DFT results

When Sn2MnTe4 in C2/m is calculated with HISS (remark: doubtful: it relaxed to a cell whose proportions differ from the given one's by over 8%), the volume is 31 Å³ per atom.
When InCu4Fe in F-43m is calculated with r²SCAN (remark: not the ground state), the volume is 13 Å³ per atom.
When platinum(II) sulfide in P4_2/m (ε_biax = +0.75% in the (001) plane) is calculated with SevenNet-l3i5 (machine-learned potential), the volume is 18 Å³ per atom. Measurements on unstrained PtS (P42/mmc) find a volume of 18.36 Å³/atom (diffraction).
We ran PET-OMAD-S (machine-learned potential) on BiAuNaRb in Ama2 and found that its volume is 33 Å³ per atom.
When WCaS4 in I4_1/a is calculated with PBEsol, the volume is 23 Å³ per atom.
When ZrAgGa2 in P4/mmm (+3% biaxial strain in the (001) plane) is calculated with r²SCAN, the volume is 18 Å³ per atom.
When InRu3Y4 in P4/mmm is calculated with r²SCAN, the volume is 21 Å³ per atom.
When CoRuSc2 in Fm-3m is calculated with TPSS, the volume is 16 Å³ per atom.
When ScGe2TaO6 in Amm2 is calculated with PBEsol, the volume is 13 Å³ per atom.
When ScLa3S4 in Cmmm is calculated with PBEsol, the volume is 23 Å³ per atom.
When Cd2MgO3 in Cc is calculated with PBEsol, the volume is 15 Å³ per atom.
When TaNiSi in P-62m is calculated with r²SCAN+rVV10+SOC, the volume is 13 Å³ per atom.
We ran PBEsol on AuCNS in R3m and found that its volume is 21 Å³ per atom.
When AgInGeTe3S in P1 is calculated with r²SCAN, the volume is 32 Å³ per atom.
We ran r²SCAN on AlGaSbBi in I2_12_12_1 and found that its volume is 31 Å³ per atom.
We ran PBEsol on Al2Mo in Cmmm and found that its volume is 15 Å³ per atom.
We ran PBEsol on SnCdSiO5 in C2/c (at 8 GPa) and found that its volume is 11 Å³ per atom.
When MgScTiCSn in Pmmm is calculated with BEEF-vdW, the volume is 17 Å³ per atom.
When B2 PdAl in Pm-3m is calculated with r²SCAN+rVV10, the volume is 14 Å³ per atom.
When BaSbAs in P2_1/m is calculated with r²SCAN+SOC, the volume is 33 Å³ per atom.
When ordered Ca2Mg0.5Zn0.5O3 in C2/m is calculated with rigid-ion Morse (force field), the volume is 12 Å³ per atom.
When RhTi2 in I4/mmm (ε_biax = +1% in the (100) plane) is calculated with HSE06, the volume is 15 Å³ per atom.
We ran r²SCAN+D3(BJ)-ATM on ZnSc2La in P4/mmm and found that its volume is 24 Å³ per atom.
When ordered Sn0.25Si0.75 in P3m1 is calculated with r²SCAN+rVV10, the volume is 23 Å³ per atom.